First-principles data

| crystal | space group | case | method | remark | calculated band-gap energy [eV] | experimental value |
|---|---|---|---|---|---|---|
| SnCuO2 | - | 2D sheet | MS2 | - | 0.0 | - |
| Ga2AlN3 | P3m1, No. 156 | +1% biaxial strain in the (0001) plane | DFT-PBEsol | - | 2.2 | Ga2AlN3 (alloy, P63mc): band gap = 4.09 eV (film, photoluminescence peak) |
| tantalum iridium telluride | Pmn21, No. 31 | -1% biaxial strain in the (001) plane | rev-vdW-DF2 | - | 0.0 | - |
| W3MoS2Se6 | P3m1, No. 156 | -1.6% biaxial strain in the (0001) plane | GFN1-xTB (tight binding) | - | 0.5 | - |
| AlB3P4 | P-43m, No. 215 | +4.5% uniaxial strain along [111] | GW (G0W0@PBE) | - | 1.3 | - |
| GaAl2N3 | P3m1 | +0.75% biaxial strain in the (10-10) plane | HSE06@PBE | - | 4.2 | GaAl2N3 (alloy, P63mc): band gap = 4.87 eV (film, optical transmittance and reflectance) |
| LaHf2TaO8 | I-4 | on the lattice of LuHf2TaO8 | SCAN | - | 4.2 | - |
| CrTi5ZrN7 | I4mm, No. 107 | +2.4% shear strain between [001] and [100] | DFT-PBEsol | - | 0.0 | - |
| PZO | Amm2, No. 38 | +1.6% biaxial strain in the (001) plane | LAK | - | 3.2 | - |
| SnGeSeTe | Pm, No. 6 | - | GLLB-SC | - | 1.0 | - |
| Hg2CdTe3 | C2 | +2.4% biaxial strain in the (001) plane | DFT-PBE | - | 0.8 | - |
| Sb4NBr | P3m1, No. 156 | - | DFT (LDA) | - | 0.0 | - |
| Rb2ScAgCl6 | P4/mmm, No. 123 | +2% uniaxial strain along [110] | DFT-PBEsol | - | 1.7 | - |
| SnGe2Si5 | P3m1, No. 156 | -0.8% biaxial strain in the (0001) plane | revTPSS | - | 0.0 | - |
| MnNi3Al2 | P4/mmm, No. 123 | -2.25% uniaxial strain along [100] | DFT (r2SCAN) | - | 0.0 | - |
| SnSi7C8 | P3m1, No. 156 | - | DFT (LDA) | - | 1.0 | - |
| AgAlSSe | R3m, No. 160 | -3% biaxial strain in the (0001) plane | HSEsol | - | 0.7 | - |
| YLuO3 | P3m1 | - | GW (G0W0@PBE) | doubtful: the result may have an error that comes from the set-up or the analysis | 4.4 | - |
| Cu2ScGaO4 | P-3m1 | - | GW (G0W0@PBE) | - | 2.0 | - |
| Ta4WN4Cl4 | P3m1, No. 156 | at 6 GPa | vdW-DF-cx | - | 0.0 | - |
| Ga5Al3Se8 | P3m1, No. 156 | - | HSE06@PBE | - | 1.6 | - |
| Sn3Si7 | I-4m2, No. 119 | +1.5% uniaxial strain along [001] | SCAN | - | 0.0 | - |
| Ru2GeSi | P4/mmm | -1% biaxial strain in the (110) plane | DFT-PBE | - | 0.0 | unstrained RuSi0.5Ge0.5 (alloy, P213): band gap = 0.2 eV (electrical transport) |
| Bi2SbSe3 | P3m1, No. 156 | - | PBE+D3(BJ) | - | 0.0 | - |